DFT results

niobium-doped MoTe2 with a dopant concentration of 10^20.7 cm⁻³, annealed at 425 °C after growth at 800 °C, an anion share of 0.7 and a hydrogen partial pressure of 10^0 bar | VASP (PBEsol) | log10 p (cm^-3): 20.70 | acceptor binding energy: 0.0592 eV | solid solubility as log10(atoms/cm³): 21.40 | thermodynamic supersaturation: -0.264 eV
Au4 Yb1 (I4/m, #87) | r2SCAN+rVV10 | cell volume per atom: 18.7 Å3/atom; vs expt.: volume 18.13 Å³/atom (diffraction)
Cu1 Ni1 Zn1 (P4mm, #99) | r2SCAN | formation enthalpy: -0.13 eV/atom
In1 Na1 O2 (R-3m, #166) | r2SCAN | formation enthalpy: -1.89 eV/atom
tetragonal BiOCl (P4/nmm, #129) | r2SCAN | density: 7.53 g cm⁻³ | formation energy ΔE_cp relative to the most competing phases: -99 meV/atom | E_coh: 3.53 eV/atom; vs expt.: density 7.76 g/cm³ (bismoclite, calculated from unit cell, X-ray density)
H1 Lu1 Se1 (P4/nmm, #129) | HSE06 | calculated band gap: 0.90 eV
SiC: 4H-SiC with 4 C and 1 H added, structure a3c77c | Our DFT code (PBEsol) | E − E_start: 0.53 eV
Ba–S in Al12Ga24N36 | HSE06 configuration-coordinate curves (equal parabolas), with PBE+U band edges corrected to HSE06 | hole capture barrier: 0.250 eV
Hf2 Se1(10-10) surface (P63/mmc, #194) | r2SCAN+rVV10 | vacuum work function: 4.14 eV
As1 Cl1 Li4 (I41/a, #88) | HSE06 | calculated band gap: 2.76 eV
Cl2 Pd1 S6 (Cmce, #64) | HSE06 | calculated smallest valence-to-conduction band separation at the same k-point: 1.81 eV
Pb1 Rh4 Sn1 Th4 (Pmmm, #47) | r2SCAN | formation enthalpy: -0.83 eV/atom
GaAs, doped with 10^18.85 cm⁻³ Be, grown at 800 °C with anion share 0.5 | VASP (PBEsol with hybrid band edges) (remark: in holes, at the solubility limit) | log₁₀(doping limit/cm⁻³): 19.95
Cu1 S2 Zn1(116) surface (P-4m2, #115) | r2SCAN | E_surf: 0.54 J/m^2
Cs2LiSbCl6 (Fm-3m), interstitial H | r2SCAN+rVV10, against HSE06's band edges | deepest defect level measured from the nearest band edge: 1.82 eV | donor ionisation energy (E_C − E_D): 1.82 eV | acceptor level above the VBM: 1.92 eV
C2 Cl1 Gd2 Zr1 (P-3m1, #164) | r2SCAN | formation enthalpy: -1.15 eV/atom
Mo(100)|MgO|MnO|MgO at −1% strain | Our DFT code (r2SCAN) | work function W: 2.06 eV | E_order: 26.4 meV | stress in the film: 5.76 N/m | work of separation per unit area: 2.47 J/m^2
Al2SbAs (Pmc21) | HSE06+D3 | net magnetic moment μ: 0.00 μB/atom
KBi2CuS4 (Cmc21) | r2SCAN | density: 5.41 g cm⁻³ | formation energy ΔE_cp relative to the most competing phases: 1 meV/atom | E_coh: 3.29 eV/atom
Al4 Li1 N1 O6 Sr1 (P31c, #159) | r2SCAN | cell volume per atom: 11.7 Å3/atom
(CH3)2AsH molecule on a silicon–germanium surface dimer of (100)-oriented silicon strained by −3% | PySCF (PBE-D3) | E_b (intact molecule): 1.36 eV | ΔE‡ for H migration: 0.533 eV | binding energy of the dissociated molecule: 2.36 eV | energy gain from molecular to dissociative adsorption: 1.00 eV
La2 Rh1(211) surface (I4/mcm, #140) | PBE | vacuum work function: 2.67 eV
GaSb containing 10^19 Zn atoms/cm³, grown at 700 °C and anion richness 0 (0 = anion-poor, 1 = anion-rich) | VASP (PBEsol with hybrid band edges) (remark: in holes, at the solubility limit) | log₁₀(doping limit/cm⁻³): 20.13
Ca4 Cd1 O5 (I4/m, #87) | an optimally tuned hybrid (PBE-based, with a spin-orbit correction) | calculated E_g,dir − E_g,fund (OT hybrid functional): 0.40 eV
ZrGe (Pnma), (210) surface | RPBE | H adsorption energy (RPBE): -0.08 eV | N adsorption energy (RPBE): -0.44 eV | RPBE adsorption energy difference E_ads(H) − E_ads(N): 0.35 eV
Ga8 Ni1 Sc2 (P4/mmm, #123), hydrogen at an interstitial site | r2SCAN | binding energy for single-H insertion: -0.83 eV | V(host + one H atom) − V(host): 5.6 Å^3 | M_tot(host cell + one H atom) − M_tot(host cell): 0.00 Bohr magnetons
Pa1 Te2 (P-3m1, #164) | PBEsol (remark: the magnetic order is undecided) | net magnetic moment μ: 0.33 μB/atom
Ni1 Pt2 Ti1 (I4/mmm, #139) | PBE | formation enthalpy: -0.77 eV/atom
Si: the Si(001) surface with 1 As, 1 P and 3 H added, structure 780da6 | Our DFT code (PBEsol) | E − E_start: 1.51 eV
WC electrode on a bilayer dielectric of 2.6-nm-thick HfO2 and 0.7-nm-thick SiO2 with 2 rhenium atom(s) in the contact plane | drift-diffusion with the PBEsol/HSE06 barrier | threshold voltage: 0.268 V | channel carrier density n_s: 5.66 10¹²/cm²
Hg1 In2 Se4(100) surface (I-4, #82) | HSE06, with the vacuum from r2SCAN+rVV10 | ionisation energy (IE) of the most stable crystal face calculated with HSE06: 6.58 eV | E_vac − E_C (HSE06): 5.11 eV
Na2 Te3 Th1 (C2/c, #15), hydrogen at an interstitial site | r2SCAN+rVV10, against HSE06's band edges | donor ionisation energy (E_C − E_D): 0.85 eV | acceptor level of interstitial hydrogen above the valence-band maximum: 1.14 eV | deepest defect level measured from the nearest band edge: 0.85 eV